DFT results

Formula & Space group & System & Functional & Remark & Result & experiment \\
\hline
In4SeS3 & Pm & - & r2SCAN & - & ε$_{elec}$ from r2SCAN 8.90 & - \\
CsGe$_{2}$I$_{6}$ & Fm$\bar{3}$m, #225 & - & r2SCAN & - & formation energy from the elements -0.52 eV/atom & - \\
AgNb$_{3}$ & Cmmm, #65 & spin-orbit: if heavy & isotropic Eliashberg theory in r2SCAN & - & r2SCAN-based isotropic Migdal–Eliashberg critical temperature corrected for spin-orbit interaction where applicable 1.1 K & - \\
TiLiOF$_{3}$ & Pc, #7 & gap: HSE06, wavelength: 546, thickness: 500 & r2SCAN with independent particles and HSE06's gap & - & difference in optical absorption threshold between polarizations 0.80 eV; linear absorption coefficient at a wavelength of 546 nm 0.00 per μm; theoretical maximum solar cell efficiency for a film 500 nm thick 0.0 %; IPA optical dielectric constant 3.12; Abbe number V$_{d}$ 27.8 & - \\
TaK$_{2}$CsTe$_{4}$ & Pnma, #62 & - & HSE06 & - & calculated E$_{gap}$ 2.09 eV & - \\
Pt$_{2}$K$_{2}$Ge & C222$_{1}$, #20 & - & r2SCAN & - & r2SCAN plasma frequency 3.46 eV; r2SCAN square-wire resistivity ρ (w = 8 nm, T = 300 K) 48.2 μΩ cm; phonon-limited resistivity at 77 K from the Ziman formula (r2SCAN) 8.85 μΩ cm; Drude momentum relaxation time at T = 300 K calculated with r²SCAN 9.4 fs; temperature coefficient of the phonon-limited resistivity at 300 K in r2SCAN 0.347 % per K; ratio of the resistivity along the least conductive direction to that along the most conductive 16.74 & - \\
wulfenite (PbMoO4) & I41/a & - & r2SCAN with independent particles and HSE06's gap, at 589 nm & - & optical birefringence at λ = 589 nm (provided ħω is below the direct bandgap) 0.107; real part of the refractive index at 589 nm (provided the direct gap exceeds the photon energy) 2.36 & - \\
SnCa$_{3}$Te$_{2}$Br$_{4}$ & R3m, #160 & - & HSE06+D3 & - & mean atomic volume 31.1 Å³/atom & - \\
RuSi (ruthenium monosilicide) & F$\bar{4}$3m, #216 & - & r2SCAN+rVV10 & - & magnetic moment per atom 0.00 μB per atom & - \\
NbTaN$_{2}$ & P$\bar{6}$, #174 & - & r2SCAN & - & formation energy from the elements -1.36 eV/atom & - \\
calcium-ferrite-type CaGa$_{2}$O$_{4}$(011) & Pnma, #62 & - & r2SCAN & - & E$_{surf}$ 1.50 J m⁻² & - \\
Ga$_{2}$Ru$_{2}$Mo$_{2}$Nb$_{3}$ & I4/mmm, #139 & - & PBEsol & - & magnetic moment per atom 0.00 μB per atom & - \\
β-niobium subcarbide & P$\bar{3}$1m, #162 & - & isotropic Eliashberg theory in r2SCAN & - & isotropic Eliashberg T$_{c}$ 0.0 K & - \\
YGe$_{2}$Si$_{6}$O(0001) & R$\bar{3}$m, #166 & - & r2SCAN & - & E$_{surf}$ 1.12 J m⁻² & - \\
Ba$_{5}$Si$_{8}$O$_{21}$ & C2/c, #15 & - & PBE0 & - & ε$_{∞}$ 2.57; min. optical phonon freq. (Γ point) -56 1/cm; maximum zone-center phonon frequency with LO-TO splitting 1212 1/cm & - \\
AlInAs$_{2}$ & R3m, #160 & - & r2SCAN+rVV10 & - & formation energy from the elements -0.46 eV/atom & - \\
Ge$_{2}$TeSe$_{2}$ & P4/nmm, #129 & - & vdW-DF3-opt2 & - & density 5.63 g/cm3; energy relative to competing phases 79 meV atom⁻¹; total DOS at the Fermi energy 0.20 per eV per atom & - \\
NaYCd2S4 & P-3m1 & - & r2SCAN & - & magnetic moment per atom 0.00 μB per atom & - \\
InGa4N5 & Cmc21 & - & HSE06 & - & formation energy from the elements -0.41 eV/atom & - \\
ZnBeTe2 & R3m & temperature: 300 & HSE06 & - & lattice thermal cond. κ$_{latt}$ ∥ c (T = 300 K, HSE06, Boltzmann eq.) 19.57 W/mK; κ$_{L}$ enhancement of the isotopically pure crystal over natural abundance at 300 K in HSE06 7.6 % & - \\
Cu$_{3}$V$_{2}$O$_{8}$ (copper(II) orthovanadate) & P2$_{1}$/c, #14 & - & r2SCAN+U & - & shear modulus 46 GPa; modulus of elasticity 116 GPa & - \\
Mo$_{6}$HfS$_{8}$ & P1, #1 & - & r2SCAN & - & bulk modulus K 97 GPa & - \\
GdTiTaO$_{6}$ (gadolinium titanium tantalate) & Pna2$_{1}$, #33 & - & r2SCAN+U & - & formation energy from the elements -3.52 eV/atom & - \\
Cs2Cu3SnF12 & P21/c & - & r2SCAN & - & lowest zone-center optical mode frequency found in either magnetic configuration 28 1/cm; spin-phonon frequency shift Δω at Γ 13 1/cm & - \\
Rb$_{2}$BrCl$_{5}$(011) & Pmc2$_{1}$, #26 & - & r2SCAN+rVV10 & - & E$_{surf}$ 0.24 J m⁻² & - \\
CrTaGe(10$\bar{1}$0) & P$\bar{6}$2m, #189 & no spin & PBEsol & - & E$_{surf}$ 2.82 J m⁻² & - \\
AgNbO$_{3}$ (silver niobium oxide) & R3c, #161 & - & HSE06 & - & calculated direct band gap 3.56 eV & AgNbO3 (Pbcm): band gap 2.8 eV (polycrystal, UV-vis absorption) \\
Ti$_{12}$La$_{2}$Ba$_{9}$O$_{36}$(100) & Cm, #8 & - & r2SCAN & may be polar & E$_{surf}$ 1.38 J m⁻² & - \\
SrCu10O6 & C2 & - & r2SCAN+U & - & mean atomic volume 14.0 Å³/atom & - \\
Al$_{2}$VNb & P4/mmm, #123 & - & r2SCAN & - & largest atom-resolved magnetic moment 1.21 μB; saturation magnetisation μ_0M_s 0.00 T; absolute value of the spin polarization at E$_{F}$ 0.00 %; energetic preference for ferromagnetism over the lowest-lying alternative ordering -67.2 meV per magnetic atom & - \\
AlCoSi & P6$_{3}$/mmc, #194 & - & a learned potential, harmonic, on a structure that the potential relaxed and DFT didn't & - & wavenumber of the lowest-lying q = 0 optical phonon computed with an ML potential (negative for an unstable mode) -147 1/cm; maximum phonon frequency at Γ from a machine-learned interatomic potential (no NAC) 403 1/cm; lowest vibrational wavenumber among modes that double the unit cell (machine-learned force field, negative when imaginary) -132 1/cm; wavenumber of the largest imaginary mode from a machine-learned force field (written as negative, 0 if absent) -147 1/cm; maximum phonon frequency (machine-learning potential) 430 1/cm & - \\
ZnLa$_{2}$O$_{4}$(110) & Pnma, #62 & - & r2SCAN & - & E$_{surf}$ 0.80 J m⁻² & - \\